Computed values

LiCa4GaAs4 (space group Cm), +2.4% uniaxial strain along [001] | PET-OMat-S (machine-learned potential) (remark: without LO-TO splitting) | top zone-centre optical mode: 458 cm⁻¹
SnHfS₂Se₂ (space group P2/m, #10), +1% biaxial strain in the (100) plane, other dimensions held | PBE+D3(BJ) | electronic density of states at the Fermi level N(EF): 0.141 states/eV per atom | strain energy: 2.026 meV atom⁻¹ | average in-plane normal stress (+ tensile, − compressive): 1.322 GPa
Ni₈PdPtFe₂ (space group P2/m, #10) | PBE | ΔEf: -0.06 eV/atom
ZnGeSi₂P₄ (space group I4̄, #82) | PET-MAD-S 1.6 (machine-learned potential) (remark: doubtful: it relaxed to a cell whose proportions differ from the given one's by over 8%) | cell volume per atom: 19.3 Å³ per atom
AlInGe (space group P6₃/mmc, #194) | r2SCAN+D3(BJ) (remark: doubtful: it relaxed to a cell whose proportions differ from the given one's by over 8%) | density of states within about 0.2 eV of the Fermi energy: 0.349 states/eV per atom
beta-trisilicon tetranitride (space group P6₃/m, #176), +2.25% uniaxial strain along [0001], other dimensions held | PET-OMAD-S+D3(BJ) (machine-learned potential) (remark: without LO-TO splitting) | top zone-centre optical mode: 1010 cm⁻¹; vs experimental value: unstrained Si3N4 (P63/m): highest zone-centre phonon 1047 cm⁻¹ (Raman)
Al₄TaTi (space group Amm2, #38) | r²SCAN (remark: doubtful: it includes the strain energy of another functional's geometry) | ΔEf: -0.34 eV/atom
ZnCdO₂ (space group I4₁/amd, #141) | r²SCAN | calculated bandgap: 0.46 eV
Zr₂Mg₃O₇ (space group I4/mmm, #139) | PBE | effective mass of electrons: 0.33 m_e
tetragonal Ruddlesden-Popper Hf₂Sr₃O₇, +2% uniaxial strain along [110], other dimensions held | SevenNet-l3i5 (machine-learned potential) | strain energy: 4.267 meV atom⁻¹ | longitudinal stress in uniaxial tension (+) or compression (−): 4.494 GPa
Ni₂Bi₂BaO₇ (space group R32, #155) | r²SCAN | highest spin magnetic moment among all atomic sites: 1.840 Bohr magnetons
SnCdO₂ (space group P4/nmm, #129), at 1 GPa | LDA | calculated direct gap Eg,dir: 1.374 eV